First-principles data

Task: estimate the HSE06@PBE result for GeSi5 in I-4m2 (biaxially strained by -2.25% in the (001) plane, cell otherwise fixed).
Answer: calculated VBM–CBM gap 1.0 eV

Task: estimate the DFT (r2SCAN) result for Sr3ScVO6 in C2/c.
Answer: net magnetization 0.2 μB/atom

Q: What does DFT (PBE) give for WTiO4 in Cmmm (-1% [001] uniaxial strain)?
A: The calculated VBM–CBM gap is 0.0 eV.

Q: What does DFT (r2SCAN) give for ZrTaCSi in R3m?
A: The atomic volume is 15 Å³/atom.

Q: What does PET-OMAD-S (machine-learned potential) give for BaSrTi2O6 in Amm2 (+3% uniaxial strain along [010])?
A: The total energy per atom referenced to zero strain is 7.238 meV per atom and the uniaxial stress (tension positive) is 6.255 GPa.

Task: estimate the DFT (PBE) result for W2TeO9 in Cmmm (shear strain of +1.5% between the [001] and [010] directions).
Answer: average nearest-neighbour interatomic distance 1.917 Å, shortest bond length from W to its first coordination sphere 1.915 Å and first-shell W bond distance (max.) 1.920 Å

Task: estimate the SevenNet-l3i5+D3(BJ) (machine-learned potential) result for ordered SnS1.5Se0.5 in P3m1.
Answer: enthalpy of formation -0.5 eV per atom

Experimentally, InN (P63mc) has a band gap of 0.67 eV (direct).
Q: What does SCAN give for rock-salt InN in Fm-3m?
A: The calculated smallest direct gap is 1.254 eV.

Task: estimate the DFT (r2SCAN) result for ordered Ge0.375Si0.625 in Amm2 (-2.4% [010] uniaxial strain) (remark: without LO-TO splitting).
Answer: highest-frequency Γ mode without LO–TO splitting 490 cm^-1

Task: estimate the DFT (PBEsol) result for ordered Hf0.25Zr0.75O2 in Pmm2 (biaxial ε∥ = -2%, (100) plane).
Answer: effective mass of electrons 0.75 m0

Q: What does DFT (PBEsol) give for hexagonal CrSi2?
A: The wavenumber of the lowest-lying optical phonon at the Brillouin zone centre (negative if imaginary) is 206.2 cm^-1.

Q: What does DFT (LDA) give for PbBrI in P3m1 (biaxial ε∥ = +1.6%, (0001) plane)?
A: The wavenumber of the lowest-lying optical phonon at the Brillouin zone centre (negative if imaginary) is 65.06 cm^-1.

Q: What does PET-MAD-S 1.6 (machine-learned potential) give for Al4PAs2Sb in Pm (remark: without LO-TO splitting)?
A: The highest-frequency Γ mode without LO–TO splitting is 398 cm^-1.

As measured, LiAsF6 (R-3) has a = 5.016, c = 13.028 Å (powder XRD).
Q: What does DFT (PBE) give for LiAsF6 in R-3?
A: The ρ is 3.173 g/cm³, the average nearest-neighbour interatomic distance is 1.810 Å, the cell length c is 13.30 Å and the mean bond length between the Li site and its 6 nearest neighbours is 2.071 Å.

Task: estimate the DFT (PBE) result for Fe8Ni8Ga6Si7 in Fm-3m.
Answer: largest local spin magnetic moment μ_spin 1.490 μ_B

Task: estimate the DFT (PBEsol) result for orthorhombic ZnSiN2 in Pna21 (at 5 GPa).
Answer: effective mass of electrons 0.35 m0